With optB88-vdW, we obtain for a (110)-oriented surface of GaK₃P₂ (space group C2/c, no. 15) (21.8 Å thick film) a conduction band minimum below the vacuum level of 2.6 eV.

With rev-vdW-DF2, we obtain for an atomically thin sheet of tungstenite (tungsten(IV) sulfide) (space group P6₃/mmc, no. 194) (number of layers: 4) a conduction band minimum below the vacuum level of 4.3 eV. In the lab, WS2 (R3m) shows an electron affinity of 3.62 eV (film, 1 layer, inverse photoemission with UPS).

Calculations on the (0001) surface of Bi2O3 (space group R-3c) (9.2 Å film) with r2SCAN meta-GGA yield a conduction band minimum below the vacuum level of 1.7 eV.

Calculations on a (110)-oriented surface of Na₂BrCl (space group P4/mmm, no. 123) (11.5 Å thick film) with PBE+D3 yield a conduction band minimum below the vacuum level of 2.1 eV.

Calculations on a (0001)-oriented surface of Cd₂SrAs₂ (space group P3̄m1, no. 164) (7.3 Å thick film) with revTPSS yield a conduction band minimum below the vacuum level of 3.6 eV.

Calculations on an atomically thin sheet of MoW₂S₃Se₃ (space group Cm, no. 8) (1 monolayer) with PBE+D3(BJ) (remark: doubtful) yield a conduction band minimum below the vacuum level of 3.8 eV.

With PBE+D3(BJ), we obtain for a (010)-oriented surface of GeSiN₂O (space group Cm, no. 8) (9.0 Å thick film) a conduction band minimum below the vacuum level of 4.7 eV.

Calculations on the (10-10) surface of 4H-SiC (space group P63mc) (10.7 Å film, hydrogen-capped) with DFT (PBE) yield a conduction band minimum below the vacuum level of 2.4 eV.

With RPBE, we obtain for a (0001)-oriented surface of α-quartz germanium oxide (space group P3₂21, no. 154) (9.5 Å thick film) a conduction band minimum below the vacuum level of 4.3 eV.

With DFT (PBE), we obtain for the (100) surface of YNbO4 (space group P21) (15.6 Å film) a conduction band minimum below the vacuum level of 4.0 eV.

With DFT (PBE), we obtain for the (11-20) surface of SiGe (space group R3m) (6.0 Å film, hydrogen-capped) a conduction band minimum below the vacuum level of 3.3 eV.

Calculations on a sheet of Sb2S3 (space group R-3m) (2 layers) with r2SCAN+D3(BJ) yield a conduction band minimum below the vacuum level of 5.1 eV.

Calculations on an atomically thin sheet of Bi₂Sb₄Se₆Te₃ with DFT (PBEsol) yield a conduction band minimum below the vacuum level of 4.7 eV.

With PBE0@PBE, we obtain for a sheet of Al3GaTe2Se2 (remark: doubtful) a conduction band minimum below the vacuum level of 3.0 eV.

With DFT (PBE), we obtain for a (100)-oriented surface of AlGaO₃ (space group Pmn2₁, no. 31) (9.2 Å thick film) (remark: doubtful: the cells may differ in a second way, such as a distortion that only some of them made, so their differences needn't come from the stated change) a conduction band minimum below the vacuum level of 4.2 eV.

With PBE0@PBE, we obtain for the (100) surface of β-Ga2O3 (space group C2/m) (6.0 Å film) a conduction band minimum below the vacuum level of 4.1 eV. Experiment gives it an electron affinity of 4 eV (single crystal, (100) face, photoemission spectroscopy).